Computed values

(010) ThTlTe2Br surface (P21/m, #11), 4.4 Å slab by r2SCAN → mean nearest-neighbour (NN) spacing 3.033 Å, film thickness (nucleus to nucleus) 3.440 Å, shortest interatomic contact 2.805 Å
monoclinic magnesium tungstate by HISS → computed widest band gap in the vicinity of the Fermi level 5.823 eV, computed HOMO-LUMO gap 5.823 eV; vs experiment: band gap = 4.06 eV (wolframite, monoclinic)
Hf4Ti3C2N5 (R3m, #160), Bi incorporated on the Hf sublattice (BiHf) (site 2 of 4), 8.33% Bi-doped by PBEsol → a 3.149 Å, lattice parameter c 53.68 Å, mean dopant-site bond length (CN = 6) 2.407 Å, per-atom volume change ΔV/V0 2.024 %
Mg2Ir5CoB2 (P4/mbm, #127), neutral missing Co atom (VCo), 40-atom host supercell, chemical potentials taken from the elemental phases by MACE-MPA-0 (machine-learned potential) → formation enthalpy 1.11 eV
CoPdAu2In (P3m1, #156), Mg incorporated on the In sublattice (MgIn), 1 out of 6 by PBEsol → density of states N(E) averaged over approximately EF ± 0.4 eV 0.948 states/eV per atom, spin polarization around the Fermi energy 0.75 %, net magnetic moment of the simulation cell (spin only) 0.140 μ_B, max. atomic spin moment ms 1.878 μ_B
FeBi2 (I4/mcm), (101) surface, 4.4 Å film by r2SCAN → density of states N(E) averaged over approximately EF ± 0.2 eV 0.608 states/eV per atom, spin polarization around the Fermi energy -14.83 %, max. atomic spin moment ms 2.914 μ_B
(100) AlSnS2 surface (I4/mcm, #140), 3.9 Å slab by r2SCAN → mean nearest-neighbour (NN) spacing 2.423 Å, film thickness (nucleus to nucleus) 2.155 Å, shortest interatomic contact 2.279 Å
RaTe (radium telluride) (Fm-3m, #225), (001) surface, 10.7 Å slab by N12-SX → electron affinity χ 1.82 eV
(001) NaAsS2 surface (C2/c, #15), 8.2 Å slab by r2SCAN → ionization potential 5.12 eV
(010) Th2Al2C3 surface (Pnnm, #58), 5.8 Å slab by r2SCAN → electron affinity χ 3.03 eV
full-Heusler FeCo2Ge, Ag incorporated on the Co sublattice (AgCo), 1 out of 16 by MS-B86bl → density of states N(E) averaged over approximately EF ± 0.4 eV 0.531 states/eV per atom, spin polarization around the Fermi energy -39.35 %, net magnetic moment of the simulation cell (spin only) 45.94 μ_B, max. atomic spin moment ms 3.050 μ_B
PtTeSe4 (P-1, #2) by LDA (remark: doubtful: it includes the strain energy of another functional's geometry) → formation energy from the elements -0.10 eV atom⁻¹